| Compound | Space group | System | experimental value | Method | Calculated E_gap [eV] |
|---|---|---|---|---|---|
| B2 AlFe | - | +1.5% shear strain between [001] and [110] | unstrained AlFe (Pm-3m): band gap = 0 eV (metallic, no gap) | r2SCAN meta-GGA | 0.00 |
| GaAlIn2Se6 | R3m, no. 160 | +1.5% uniaxial strain along [11-20] | - | r2SCAN+D3(BJ) | 0.93 |